In experiments on SrWO4 (I41/a), the static permittivity is 8.1 (scheelite, ceramic, microwave frequency). When scheelite SrWO4 is calculated with r²SCANh, the static dielectric constant ε0 is 8.
Experimentally, TiPt3 (Pm-3m) has a volume of 14.80 Å³/atom (diffraction). We ran r2SCAN on L12 TiPt3 (Pm-3m) and found that its average volume per atom is 15 Å³/atom.
When In1 Na1 Te2 (I4/mcm) is calculated with DD-r²SCANH with spin-orbit coupling, the DD-r²SCANH direct–fundamental gap difference Eg,dir − Eg is 0.27 eV.
We ran r²SCAN+rVV10 on Ba4 I3 S1 (P2/c) and found that its modulus of rigidity (G) is 14 GPa and its Young's modulus of elasticity is 37 GPa.
We ran r2SCAN on Mn2CoAl (F-43m) (remark: only rough, in a semimetal) and found that its ratio of the second-largest to the largest principal plasma energy is 1.
When an Al3 Au2(12-32) slab (P-3m1) is calculated with r2SCAN, the electron work function is 4.4 eV.
We ran r2SCAN on Pb7 Sn1 Te8 (Fm-3m) and found that its ε∞ is 25.48.
We ran r2SCAN on Ba1 Te3 Zr1 (Pnma) and found that its average volume per atom is 34 Å³/atom.
We ran r2SCAN on a Bi2 Sc6 Tc1(11-20) slab (P-62m) and found that its surface energy σ is 1.0 J/m^2.
When CsCl-type FeCo is calculated with r²SCAN+rVV10, the modulus of rigidity (G) is 122 GPa and the Young's modulus of elasticity is 305 GPa.
When As6 Rh7 Sc4 (Im-3m) is calculated with r2SCAN, the average volume per atom is 16 Å³/atom.
We ran r²SCAN+rVV10 on Ba1 F1 S1 (C2/m) and found that its modulus of rigidity (G) is 25 GPa and its Young's modulus of elasticity is 64 GPa.